When cubic MnS (manganese sulfide) (Fm-3m) is calculated with PBEsol (remark: not the ground state), the V/N is 15.2 Å³/atom. As measured, it has a volume of 17.82 Å³/atom (diffraction).

When substitutional C on the B site in perovskite-type Rh3ScB (12.5% C-doped) is calculated with LAK, the density of states within about 0.4 eV of the Fermi energy is 0.476 states/eV per atom.

We ran PBE+D3(BJ) on neutral S on the Sn site (next to 6 Se) in trigonal ordered SnS0.5Se1.5 (P3m1) (supercell of 24 atoms) and found that its mean outward displacement of first-shell atoms from the defect site is -0.102 Å and its maximum displacement of a host atom from its unrelaxed position is 0.109 Å.

We ran rev-vdW-DF2 on orthorhombic Mo2ZrWSe8 (Pmm2) and found that its D_calc is 7.092 g/cm³, its average distance from each atom to its closest neighbor is 2.567 Å, its length of lattice vector a is 3.381 Å, its b is 12.94 Å, its lattice constant c is 5.882 Å and its mean nearest-neighbour (NN) distance of molybdenum for a coordination number of 6 is 2.561 Å.